Computed values

Q: What does SevenNet-0 (machine-learned potential) give for Zn3Ga3Si2TaO14 (space group P321) (remark: without LO-TO splitting)?
A: The highest optical phonon frequency at Γ is 999 cm^-1.

Q: What does MACE-MPA-0 (machine-learned potential) give for CuTe (space group R3m) (remark: without LO-TO splitting)?
A: The highest optical phonon frequency at Γ is 152 cm^-1.

Q: What does SG4 give for Mg3N2 (space group P6_3/mmc) (remark: without LO-TO splitting)?
A: The highest optical phonon frequency at Γ is 665 cm^-1.

Q: What does PBEsol give for NaTe (space group P-1) (remark: without LO-TO splitting)?
A: The highest optical phonon frequency at Γ is 175 cm^-1.

Task: estimate the PBEsol result for ScHfTaO6 (space group P4_2nm) (ε_[100] = +4.5%, uniaxial) (remark: without LO-TO splitting).
Answer: highest optical phonon frequency at Γ 805 cm^-1

Task: estimate the r²SCAN result for ZnO (space group P6_3/m) (remark: without LO-TO splitting).
Answer: highest optical phonon frequency at Γ 646 cm^-1
When ZnO (P63mc) is measured, the highest zone-centre phonon is 551.7 cm⁻¹ (single crystal, 10 K, inelastic neutron scattering).

Task: estimate the PBEsol result for SrCuO2 (space group Cmcm) (at 2.5 gigapascals) (remark: without LO-TO splitting).
Answer: highest optical phonon frequency at Γ 585 cm^-1
Experiment gives SrCuO2 (Cmcm) at ambient pressure a highest zone-centre phonon of 580 cm⁻¹ (single crystal, polarized far-infrared reflectivity fit).

Q: What does r²SCAN give for Co4HfNbSi4 (space group Cmmm) (+2.4% uniaxial strain along [100]) (remark: without LO-TO splitting)?
A: The highest optical phonon frequency at Γ is 544 cm^-1.

Task: estimate the r²SCAN result for GaBAs2 (space group P3m1) (remark: without LO-TO splitting).
Answer: highest optical phonon frequency at Γ 637 cm^-1

Task: estimate the PBEsol result for Zr3MoRu2 (space group P4/mmm) (remark: without LO-TO splitting).
Answer: highest optical phonon frequency at Γ 261 cm^-1

Task: estimate the LDA result for In2GaBi3 (space group I-4m2) (remark: without LO-TO splitting).
Answer: highest optical phonon frequency at Γ 180 cm^-1

Task: estimate the r²SCAN result for Pb3SnSe2Te2 (space group R3m) (remark: without LO-TO splitting).
Answer: highest optical phonon frequency at Γ 144 cm^-1

Q: What does PET-MAD-S 1.6 (machine-learned potential) give for LaCu2Al (space group R-3m) (remark: without LO-TO splitting)?
A: The highest optical phonon frequency at Γ is 305 cm^-1.

Q: What does SevenNet-l3i5 (machine-learned potential) give for Lu2In2S (space group R-3m) (remark: without LO-TO splitting)?
A: The highest optical phonon frequency at Γ is 251 cm^-1.

Q: What does PBEsol give for InTe (space group Fm-3m) (+2.4% biaxial strain in the (111) plane) (remark: without LO-TO splitting)?
A: The highest optical phonon frequency at Γ is 86 cm^-1.

Q: What does PBEsol give for RbKO2 (space group C2/c) (+0.75% uniaxial strain along [001]) (remark: without LO-TO splitting)?
A: The highest optical phonon frequency at Γ is 844 cm^-1.

Task: estimate the rVV10 result for BaBi2Te4 (space group R-3m) (remark: without LO-TO splitting).
Answer: highest optical phonon frequency at Γ 132 cm^-1

Q: What does SevenNet-0 (machine-learned potential) give for Pd3Pt3GeSi2 (space group P-6) (remark: without LO-TO splitting)?
A: The highest optical phonon frequency at Γ is 317 cm^-1.

Q: What does PBEsol give for Ca2AuN (space group R3m) (remark: without LO-TO splitting)?
A: The highest optical phonon frequency at Γ is 404 cm^-1.

Task: estimate the PET-OMat-S (machine-learned potential) result for YMn2Sn2 (space group I4/mmm) (remark: not the ground state; without LO-TO splitting).
Answer: highest optical phonon frequency at Γ 228 cm^-1

Q: What does r²SCAN give for GaAl5NAs5 (space group P3m1) (remark: without LO-TO splitting)?
A: The highest optical phonon frequency at Γ is 727 cm^-1.

Q: What does PBEsol give for Pb3MgSe2Te2 (space group R3m) (biaxially strained by -1% in the (10-10) plane) (remark: without LO-TO splitting)?
A: The highest optical phonon frequency at Γ is 212 cm^-1.

Q: What does rVV10 give for HfNbSe2Te2 (space group P-3m1) (remark: without LO-TO splitting)?
A: The highest optical phonon frequency at Γ is 241 cm^-1.

Q: What does r²SCAN give for Zn3Ga2Se6 (space group R3) (remark: without LO-TO splitting)?
A: The highest optical phonon frequency at Γ is 249 cm^-1.

Task: estimate the r²SCAN result for ordered Hg0.2Zn0.8Te (space group I-4m2) (at 2 gigapascals) (remark: without LO-TO splitting).
Answer: highest optical phonon frequency at Γ 203 cm^-1

Q: What does PBEsol give for AgTaF6 (space group R-3m) (remark: without LO-TO splitting)?
A: The highest optical phonon frequency at Γ is 682 cm^-1.

Task: estimate the EAM (force field) result for CuCo3Pt2 (space group P2/m) (remark: without LO-TO splitting).
Answer: highest optical phonon frequency at Γ 268 cm^-1

Task: estimate the r2SCAN+D4 result for SrCu2O2 (space group I4_1/amd) (ε_[110] = +1.6%, uniaxial) (remark: without LO-TO splitting).
Answer: highest optical phonon frequency at Γ 614 cm^-1

Q: What does PBEsol give for In5Ga2Sb7 (space group R3m) (remark: without LO-TO splitting)?
A: The highest optical phonon frequency at Γ is 210 cm^-1.

Task: estimate the r²SCAN result for La2Hf2O7 (space group Fd-3m) (on the lattice of Lu2Hf2O7) (remark: without LO-TO splitting).
Answer: highest optical phonon frequency at Γ 860 cm^-1
Measurements on unstrained La2Hf2O7 (pyrochlore, Fd-3m) find a highest zone-centre phonon of 755 cm⁻¹ (powder, highest Raman-active mode, F2g, Raman spectroscopy).

Task: estimate the PBEsol result for Cs3Au2Br (space group P4/mmm) (remark: without LO-TO splitting).
Answer: highest optical phonon frequency at Γ 90 cm^-1

Q: What does r²SCAN give for PbSi3CGe3 (space group Pmm2) (remark: without LO-TO splitting)?
A: The highest optical phonon frequency at Γ is 749 cm^-1.